{"compound": "Pd3Ti", "space_group": "I4/mmm, #139", "system": "(100) surface plane, 9.7 Å slab", "method": "r²SCAN", "N(E) within ~0.2 eV of EF [states/eV per atom]": 0.589}
{"compound": "Zn2AuLa3", "space_group": "P4/mmm, #123", "system": "(110) surface plane, 5.3 Å slab", "method": "PBEsol", "work function φ [eV]": 2.80}
{"compound": "Au7Pd5", "system": "slab model of the (100) surface, film thickness ca. 13 Å, Miller–Bravais indices {10-12} in the hexagonal parent, Ag substitution at the outermost Au positions", "method": "r²SCAN", "work function φ [eV]": 4.91}
{"compound": "Ti2HfBa3O9", "space_group": "P-3m1, #164", "system": "Sb dopant on a Ti site (Sb_{Ti}), 1 of 6 replaced", "method": "HSE06", "calculated widest gap in the density of states around EF [eV]": 3.652, "calculated HOMO-LUMO energy gap ΔEHL [eV]": 0.000, "total magnetization of the cell [μB]": 1, "maximum atom-resolved spin moment [μB]": 0.235}
{"compound": "vacancy-ordered double perovskite cesium tellurium bromide", "measured": "volume = 35.71 Å³/atom (diffraction)", "method": "r²SCAN", "volume [Å^3/atom]": 37.6}
{"compound": "AlWO4", "space_group": "Cmmm, #65", "system": "Sc dopant on a W site (Sc_{W}), 1 of 4 replaced", "method": "r²SCAN", "substitution energy [eV]": -3.54}
{"compound": "hafnium monoboride", "space_group": "Cmcm, #63", "system": "(001) surface plane, 11.2 Å slab", "method": "HSE06", "work function φ [eV]": 3.22}
{"compound": "AgNi3La2Si4", "space_group": "P-4m2, #115", "system": "neutral Ag-on-La antisite (Ag_{La}), 30 atoms per supercell", "method": "HSE06", "N(E) within ~0.4 eV of EF [states/eV per atom]": 0.366}